First-principles data

GAM gives AgBa2Pb2Zn (C2/m) a calculated band gap of 0.00 eV. PBEsol predicts that CoFe2Ni2Pd (C2/m) has a net moment of 1.41 μB/atom. LDA gives a neutral Y vacancy defect in B2CNi2Y (I4/mmm) (simulation box of 30 atoms) a density of states within about 0.4 eV of the Fermi level of 0.340 states/eV per atom. HSE06 predicts that rock-salt KBr (Fm-3m) has a volume of 37.1 Å³/atom. As measured, KBr (Fm-3m) has a volume of 35.69 Å³/atom (diffraction). N12-SX gives the (010) face of AlGa2P2Sb (Cm) (film thickness 6.0 Å) an electron affinity of 4.67 eV. r2SCAN gives the (101) surface of Ba3Ni2O6 (I4/mmm) (7.6 Å film) a surface energy of 0.72 J/m2. CHGNet 0.3.0 (machine-learned potential) predicts that the (10-10) face of Br6CrCs2Li (P-3m1) (film thickness 6.4 Å) has a surface energy of 0.05 J/m2. HSE06 predicts that the (010) face of AlBIn2Sb4 (Cm) (film thickness 10.7 Å) has an electron affinity of 4.08 eV. rev-vdW-DF2 gives the (100) face of Ge2MoZr2 (P4/mbm) (film thickness 10.2 Å) a calculated band gap of 0.00 eV. PET-OMAD-S (machine-learned potential) predicts that the (001) face of beta-Cu4Ti (film thickness 12.8 Å) has a surface energy of 2.05 J/m2. r2SCAN predicts that BaCo2LaO5 (P4/mmm) has a volume of 13.2 Å³/atom. rVV10 predicts that GeS2Se2Sn (P21/m) has a shear modulus (Hill average) of 18.36 GPa, a Young's modulus (Hill average) of 47.33 GPa and a Poisson's ratio (Hill average) of 0.289. HSE06 gives the (100) face of In2Sn5 (Immm) (film thickness 8.4 Å) a density of states within about 0.2 eV of the Fermi level of 0.386 states/eV per atom. HSE12s predicts that Al2AsSb (C2/m) has a density of states within about 0.4 eV of the Fermi level of 0.317 states/eV per atom. r²SCAN+SOC gives a neutral Pd antisite on the Rh site in Pd3Rh (Pm-3m) (simulation box of 32 atoms) a density of states within about 0.4 eV of the Fermi level of 1.583 states/eV per atom. HSE06 gives a Cl-for-Te substitution in SbScTe (I4/mmm) (substitution level 1/10) a calculated gap between filled and empty levels of 0.000 eV.